formula & expt. & method & volume per atom [Å^3/atom] \\
\hline
cubic diamond (carbon) & volume 5.67 Å³/atom (293 K, diffraction) & rSCAN & 5.6 \\